According to PET-OMat-S (machine-learned potential), TiRuPtSi2 (#119) has an isotropic shear modulus μ (Hill approximation) of 63.85 GPa, a Young's modulus (Voigt–Reuss–Hill average) of 171.5 GPa, a C11 of 263.9 GPa, a C12 of 153.7 GPa, a C13 of 120.9 GPa and a C33 of 318.4 GPa.
At the PBE level, rock-salt potassium iodide (remark: without LO-TO splitting) shows a highest-frequency Γ mode without LO–TO splitting of 88 cm^-1. In experiments on KI (Fm-3m), the highest zone-centre phonon is 101 cm⁻¹ (film, far-infrared transmission).